Computed values

Crystal, Symmetry, Functional, Remark, Result, observed
VCs2P2, "Ibam, orthorhombic", HSE06, -, computed minimum direct band gap 0.66 eV; ρ 3.67 g/cm3, -
Be2LiRbO3, "Cmcm, orthorhombic", r²SCAN+rVV10, -, computed minimum direct band gap 3.20 eV, -
Si4P3H7, P31m, HSE06, -, computed minimum direct band gap 3.88 eV, -
Lu2Li2Rb2O5, "P3m1, trigonal", r²SCANh, -, computed minimum direct band gap 3.55 eV; ρ 6.48 g/cm3; energy relative to the most stable decomposition products 81 meV atom⁻¹, -
boron fluoride oxide, "Amm2, orthorhombic", r²SCAN+rVV10, -, computed minimum direct band gap 7.87 eV, -
stibnite (diantimony trisulfide), -, HSE06, -, computed minimum direct band gap 2.04 eV, "smallest direct gap 1.72 eV (single crystal, direct, optical absorption)"
SnCsAs, "P63mc, hexagonal", HSE06, -, computed minimum direct band gap 0.65 eV, -
TaSr2TlO6, "I4/m, tetragonal", HSE06, -, computed minimum direct band gap 3.86 eV, -
LuPmO3, "R3c, rhombohedral", HSE06, 4f levels left out, computed minimum direct band gap 5.62 eV, -
Pb2GeSiO6, R-3, HSE06, -, computed minimum direct band gap 4.30 eV, -
Tl2CdSc2Te5, P3m1, HSE06, -, computed minimum direct band gap 1.42 eV; ρ 6.36 g/cm3; energy relative to the most stable decomposition products 23 meV atom⁻¹, -
ThZr2Te6, R-3, HSE06, -, computed minimum direct band gap 1.28 eV, -
Fe4PbO2F10, "Amm2, orthorhombic", r²SCAN+U, -, computed minimum direct band gap 2.67 eV, -
RbCsTeO3, "P-3m1, trigonal", HSE06, -, computed minimum direct band gap 4.82 eV, -
Ba7O12, "Cmcm, orthorhombic", HSE06, -, computed minimum direct band gap 3.17 eV, -
Mn3KO6, "Ama2, orthorhombic", r²SCAN, -, computed minimum direct band gap 0.63 eV, -
S2O7I6Cl4, P1, HSE06, -, computed minimum direct band gap 2.41 eV, -
LiBaF3, Pm-3m, PBE0, -, computed minimum direct band gap 9.50 eV; ρ 5.25 g/cm3, "band gap 9.8 eV, density 5.24 g/cm³ (single crystal)"
PtNaCsP2, "Cmcm, orthorhombic", HSE06, -, computed minimum direct band gap 1.15 eV, -
dicesium selenide, "Pbca, orthorhombic", HSE06, -, computed minimum direct band gap 2.73 eV, -
RbSiF5, "Pnma, orthorhombic", PBE0, -, computed minimum direct band gap 9.95 eV; ρ 3.16 g/cm3; energy relative to the most stable decomposition products 34 meV atom⁻¹, -
ordered RbI0.8Br0.2, "P-6m2, hexagonal", HSE06, -, computed minimum direct band gap 4.87 eV, -
CeSeSI2, C2/m, HSE06, -, computed minimum direct band gap 1.62 eV, -
thorium oxide sulfide, "P4/nmm, tetragonal", HSE06, -, computed minimum direct band gap 2.02 eV, "band gap 2.22 eV (single crystal, single-crystal optical absorption)"
RuSiS, "P21/c, monoclinic", r²SCAN, -, computed minimum direct band gap 0.96 eV, -
Cu2ZnTiS4, I-4, r²SCANh, -, computed minimum direct band gap 1.95 eV; ρ 4.05 g/cm3, -
ordered MnSe0.5S0.5, "I-42d, tetragonal", HSE06, -, computed minimum direct band gap 3.38 eV; ρ 3.84 g/cm3, -
ordered K0.5Li0.5Si, "I-42d, tetragonal", HSE06, -, computed minimum direct band gap 2.17 eV, -
cubic CrSr2SbO6, -, r²SCAN+rVV10, -, computed minimum direct band gap 1.44 eV, -
Sr3SbBr3, "I4132, cubic", HSEsol, -, computed minimum direct band gap 2.25 eV; computed electronic band gap E_g with SOC included 2.09 eV; ρ 3.95 g/cm3; energy relative to the most stable decomposition products 17 meV atom⁻¹, -
Al4Ga2O9, "P-3c1, trigonal", r²SCAN, -, computed minimum direct band gap 5.62 eV, -
calcium metatantalate, "Pmc21, orthorhombic", r²SCAN, -, computed minimum direct band gap 3.54 eV, -